At the r2SCAN meta-GGA level, chalcopyrite CuGaTe2 (I-42d) shows an average electron effective mass of 0.08 m_0.
According to DFT (PBEsol), AgCuCo (P3m1) (remark: not the ground state) has a bare c-axis plasma frequency ω_p,c of 6.577 eV, a mean ρ_0 × λ over crystal directions of 7.216 10⁻¹⁶ Ω m², a resistivity–mean free path product in the basal plane of 6.800 10⁻¹⁶ Ω m² and a bulk resistivity × MFP, c direction of 8.222 10⁻¹⁶ Ω m².
At the rev-vdW-DF2 level, AsB₂N (P6̄m2) shows an average volume per atom of 13.4 Å^3/atom.
At the optB88-vdW level, AsCa₂H (P6̄m2) (at 6 GPa) shows a hole effective mass (harmonic mean over directions) of 1.039 m_0.
According to r2SCAN meta-GGA, Cu₂F₅Li (Cmcm) has a computed band gap of 0.56 eV.
According to DFT (PBEsol), TaAl2 (Cmmm) has a ρ_calc of 8.221 g/cm3, a ⟨d_NN⟩ of 2.720 Å, a cell length a of 3.903 Å, a lattice constant b of 12.25 Å, a unit-cell edge length c of 3.970 Å and a ⟨d_NN⟩ (Ta site, 12-fold coordination) of 2.830 Å.
At the DFT (PBE) level, HfZr2O6 (I4/mmm) (at 3 GPa) shows an average electron effective mass of 0.80 m_0.
According to DFT (PBEsol), Ge4C (I-4m2) has a mean density of states in a window of roughly ±0.2 eV centred on E_F of 0.095 states/eV per atom.
At the DFT-LDA level, a sheet of ordered GeS₀.₇₅Se₀.₂₅ (in the Sn₄S₃Se lattice) shows a valence band maximum below the vacuum level of 5.47 eV.
According to DFT-LDA, CsF (cesium fluoride) (P6₃/mmc) has a bulk modulus B of 26 GPa. As measured, CsF (NaCl structure, Fm-3m) has a bulk modulus of 23.5 GPa (298 K, adiabatic).
According to DFT (PBE), Al₂FeNi₂Zn (Pm) (+2% axial strain in the [001] direction) has an average volume per atom of 12.1 Å^3/atom.
At the EAM (force field) level, W5Mo2 (Fmmm) (-3% biaxial strain in the (001) plane) shows an E_strained − E_unstrained of 52.32 meV atom⁻¹ and an average in-plane normal stress (+ tensile, − compressive) of -18.58 GPa.
According to SCAN, Pb₄S₂Te₃Zn (Cm) (remark: doubtful) has an average electron effective mass of 0.30 m_0.
At the DFT (PBE) level, IMnPZn (Cm) shows a net magnetization of 0.00 μB per atom.
According to DFT (PBEsol), AlAsO₄ (aluminium arsenate) (I4̄) has a bulk modulus B of 22 GPa. When AlAsO4 (low-quartz type, P3121) is measured, the bulk modulus is 36 GPa (single crystal, single-crystal X-ray diffraction in diamond-anvil cell).
At the r2SCAN meta-GGA level, CNZr₂ (P4/mmm) (ε_biax = -1.2% in the (001) plane) shows a mean density of states in a window of roughly ±0.2 eV centred on E_F of 0.235 states/eV per atom and a ⟨v_F⟩ of 8.528 10⁵ m/s.
At the DFT (PBE) level, cubic SrTiO3 (Pm-3m) (-1% uniaxial strain along [001]) shows an average electron effective mass of 0.58 m_0. When SrTiO3 (Pm-3m) is measured, the electron mass is 1.3 m_e (density-of-states, degenerate n-type, Schottky barrier tunnelling).
According to SevenNet-0 (machine-learned potential), In₄MgO₈Zn (F4̄3m) has an E_f of -1.73 eV atom⁻¹.
At the DFT (PBEsol) level, GeHfO4 (Cmmm) shows an E_f of -2.56 eV atom⁻¹.
According to vdW-DF-cx, Fe₂Ni₃PdPt₂ (Pmm2) (-4.5% axial strain in the [001] direction) has a mean density of states in a window of roughly ±0.2 eV centred on E_F of 0.870 states/eV per atom, a spin polarisation near the Fermi level of -57.64 % and a largest on-site spin moment of 3.007 μ_B.
According to PBE+U, EuPtSn (Pnma) has a net magnetization of 2.38 μB per atom.
According to DFT (PBEsol), IrO₆SnSr₂ (P4/mmm) has a net magnetization of 0.05 μB per atom.
According to PBE0, C5Si (P3m1) (+1.5% biaxial strain in the (0001) plane) has a computed band gap of 3.17 eV.
At the DFT (PBEsol) level, MoNiSi (F4̄3m) shows an average volume per atom of 14.2 Å^3/atom.